Task: estimate the GW (G0W0@PBE) result for rhombohedral KO₃Nb.
Answer: calculated energy gap 3.5 eV

Q: What does DFT-r2SCAN give for L12 ScGa3 (Pm-3m) (-1.5% biaxial strain in the (111) plane)?
A: The calculated energy gap is 0.0 eV.
In the lab, unstrained ScGa3 (Pm-3m) shows a band gap of 0 eV (a metal, no gap).

Q: What does DFT-PBEsol give for D022 TiAl3 (I4/mmm) (-0.75% biaxial strain in the (001) plane)?
A: The calculated energy gap is 0.0 eV.
Experiment gives unstrained TiAl3 (phase not stated) a band gap of 0 eV (metallic, no gap).

Q: What does HSE06@PBE give for B₄SbP₃ (P-43m)?
A: The calculated energy gap is 1.6 eV.

Q: What does GW (G0W0@PBEsol) give for CaAl2Si2-type BaMg₂As₂?
A: The calculated energy gap is 1.7 eV.

Task: estimate the DFT-HSE06 result for NaCl-type lanthanum phosphide.
Answer: calculated energy gap 0.0 eV

Q: What does HSE06@PBE give for Cd₂ZnS₃ (P3m1)?
A: The calculated energy gap is 2.2 eV.

Task: estimate the GW (G0W0@PBE) result for InB₃N₄ (P-43m) (-0.75% biaxial strain in the (001) plane).
Answer: calculated energy gap 4.5 eV

Task: estimate the DFT-HSE06 result for LiI (lithium iodide) (Fm-3m).
Answer: calculated energy gap 5.7 eV
Measurements on it find a band gap of 6.1 eV (rock salt, mostly low-temperature values).

Q: What does HSE03 give for Al₂NP (Pmc2₁) (on the lattice of Ga2NP)?
A: The calculated energy gap is 1.1 eV.

Q: What does DFT-r2SCAN give for cubic lithium sulphide?
A: The calculated energy gap is 3.9 eV.

Task: estimate the DFT-r2SCAN result for HfTa₂CN₂ (P3m1) (on the lattice of HfZr2CN2).
Answer: calculated energy gap 0.0 eV

Task: estimate the HSE06@PBE result for YTlTe₂ (R-3m).
Answer: calculated energy gap 0.9 eV

Q: What does DFT (LDA) give for Si₄GeC₃ (P-43m)?
A: The calculated energy gap is 0.0 eV.

Q: What does HSE03 give for zinc-blende ZnSe (F-43m) (+3% biaxial strain in the (110) plane, other dimensions held)?
A: The calculated energy gap is 1.9 eV.
Experimentally, unstrained ZnSe (F-43m) has a band gap of 2.7 eV (bulk).

Task: estimate the PBE0@PBE result for rhombohedral perovskite LAO (-0.5% biaxial strain in the (0001) plane).
Answer: calculated energy gap 6.6 eV
Experimentally, unstrained LaAlO3 (R-3c) has a band gap of 5.6 eV (single crystal, optical measurement).

Q: What does DFT-PBE give for germanium-I (+0.75% biaxial strain in the (001) plane)?
A: The calculated energy gap is 0.0 eV.

Q: What does revPBE give for CsN₂ (I4/mmm)?
A: The calculated energy gap is 0.0 eV.

Task: estimate the revPBE result for LaRh₂Si₂ (I4/mmm).
Answer: calculated energy gap 0.0 eV

Q: What does B3PW91 give for zincblende cadmium telluride (F-43m) (+0.5% biaxial strain in the (001) plane)?
A: The calculated energy gap is 1.8 eV.
In the lab, unstrained CdTe (cubic, F-43m) shows a band gap of 1.45 eV.

Task: estimate the AM05 result for ilmenite CdTiO3 (R-3).
Answer: calculated energy gap 3.0 eV
In experiments on CdTiO3 (R-3), the band gap is 4.0 eV (film, 151.04 nm, UV-Vis transmission).

Task: estimate the DFT-PBEsol result for TiGe (P6₃mc) (on the lattice of SnGe).
Answer: calculated energy gap 0.5 eV

Task: estimate the DFT-r2SCAN result for TiCu (P4/mmm) (on the lattice of TiGa).
Answer: calculated energy gap 0.0 eV

Q: What does B3PW91 give for rhombohedral germanium monotelluride (at 2 GPa)?
A: The calculated energy gap is 1.1 eV.
Experiment gives GeTe (R3m) at ambient pressure an optical gap of 0.8 eV (crystalline, approximate absorption edge, probably Burstein-shifted above the true gap).

Q: What does DFT-HSE06 give for CaMg₂Sb₂ (P-3m1) (+1% biaxial strain in the (0001) plane, other dimensions held)?
A: The calculated energy gap is 1.2 eV.

Task: estimate the HSEsol result for HfZrSi₂O₈ (I-4m2).
Answer: calculated energy gap 6.6 eV

Task: estimate the mBJ result for rutile zinc difluoride (+1% biaxial strain in the (001) plane).
Answer: calculated energy gap 6.6 eV
As measured, unstrained ZnF2 (P42/mnm) has a band gap of 7.0 eV.

Task: estimate the GW (G0W0@PBE) result for zincblende cadmium selenide (at 2 GPa).
Answer: calculated energy gap 1.4 eV
In the lab, CdSe (sphalerite, F-43m) at ambient pressure shows a band gap of 1.7 eV (300 K, direct).

Q: What does HSE06@PBE give for LiZnP (F-43m)?
A: The calculated energy gap is 1.9 eV.
As measured, it has a band gap of 2.12 eV (95 K).

Q: What does LDA+SOC give for Ni₂Ga₃ (P-3m1)?
A: The calculated energy gap is 0.0 eV.

Q: What does DFT (LDA) give for SrZn2Sb2 (P-3m1)?
A: The calculated energy gap is 0.0 eV.
In experiments on SrZn2Sb2 (P-3m1), the band gap is 0.27 eV (polycrystal, thermal gap from the Seebeck maximum).

Task: estimate the GW (G0W0@PBE) result for Al₂BAs₃ (P3m1) (+2.4% shear strain between [1-100] and [0001]).
Answer: calculated energy gap 1.0 eV